{"compound": "ordered Sc3Si0.5Ge0.5C", "space_group": "Fm-3m, No. 225", "system": "-1.6% biaxial strain parallel to (001)", "method": "HSE06", "density of states within about 0.2 eV of the Fermi level [states/eV per atom]": 0.372, "energy relative to the unstrained cell [meV/atom]": 8.526, "mean in-plane stress, positive in tension [GPa]": -5.148}
{"compound": "Rb2CaCl2I2", "space_group": "I4/mmm", "system": "+1% biaxial strain in the (001) plane", "method": "PBEsol", "static dielectric constant": 8.6}
{"compound": "Sc6Al2CN", "space_group": "Fm-3m, No. 225", "system": "uniaxially strained by -1.2% along [111]", "method": "r2SCAN", "volume [Å³ per atom]": 17.5}
{"compound": "Al2SSe2", "space_group": "Imm2", "method": "r2SCAN", "mean electron effective mass [electron masses]": 0.38}
{"compound": "In3PAsSb", "space_group": "Imm2", "method": "WC", "remark": "doubtful: it includes the strain energy of another functional's geometry", "formation energy [eV per atom]": -0.13}
{"compound": "Na2TaSBr5", "space_group": "I4mm, No. 107", "method": "PET-OMat-S+D3(BJ) (machine-learned potential)", "formation energy [eV per atom]": -1.32}
{"compound": "Cs2SeSO5", "space_group": "P1", "method": "r2SCAN", "static dielectric constant": 5.7}
{"compound": "MoSSe", "space_group": "Cm", "system": "+2.25% biaxial strain in the (100) plane, other dimensions held", "method": "HSE06+D3(BJ)", "calculated smallest direct gap [eV]": 1.768, "energy relative to the unstrained cell [meV/atom]": 16.04, "mean in-plane stress, positive in tension [GPa]": 6.159}
{"compound": "magnesium monoxide", "space_group": "P3m1, No. 156", "system": "constrained to the ZnO lattice", "method": "PBEsol", "remark": "without LO-TO splitting", "highest zone-center phonon frequency [cm⁻¹]": 667, "experimental value": "unstrained MgO (rocksalt, Fm-3m): highest zone-centre phonon = 396 cm⁻¹ (single crystal, 300 K, infrared spectroscopic ellipsometry)"}
{"compound": "TiMoCAs", "space_group": "P-6m2, No. 187", "method": "PET-OMat-S (machine-learned potential)", "bulk modulus [GPa]": 195}
{"compound": "Zr2GaSb3", "space_group": "P-4m2", "method": "BLYP", "density of states within about 0.2 eV of the Fermi level [states/eV per atom]": 0.452}
{"compound": "ordered In0.75Ga0.25Se0.75S0.25", "space_group": "Cm, No. 8", "method": "SevenNet-0+D3(BJ) (machine-learned potential)", "volume [Å³ per atom]": 27.5}